First-principles data

[HSE06 hybrid DFT] LaAuSe2 (Pnnm), -4.5% biaxial strain in the (010) plane: calculated energy gap = 2.04 eV
[evGW0@PBEsol] HgGaBr4 (P-1), at 1.5 GPa: calculated energy gap = 4.21 eV
[LDA+SOC] Ru3Ir2Ag (P3m1): calculated energy gap = 0.00 eV
[DFT (PBEsol)] trigonal VTa3N2 (P3m1, trigonal): c33 = 450.4 GPa, c44 = 121.0 GPa, free-carrier plasma energy averaged over all directions = 5.304 eV, basal-plane Drude plasma energy ħω_p = 5.214 eV, c-axis unscreened plasma energy = 5.480 eV, directionally averaged resistivity–mean free path product = 10.72 10⁻¹⁶ Ω m²
[DFT (PBEsol)] Au2HgGeTe4 (I-42m), -0.5% uniaxial strain along [100]: cell volume per atom = 31.0 Å³ per atom
[PET-OMat-S (machine-learned potential)] BiTlF6 (R-3), -1.2% biaxial strain in the (10-10) plane: cell volume per atom = 19.6 Å³ per atom
[HSEsol] tetragonal TaScBa2O6 (P4/mmm, tetragonal): calculated energy gap = 4.38 eV [expt.: TaScBa2O6 (Fm-3m): band gap = 4.66 eV (powder, diffuse reflectance)]
[DFT (PBEsol)] SnTaNbO6 (Cm): lowest ω_opt(Γ) (< 0 if imaginary) = -66.60 1/cm, one-third of the trace of the high-frequency dielectric tensor = 5.507, static refractive index n(0) averaged over directions = 2.347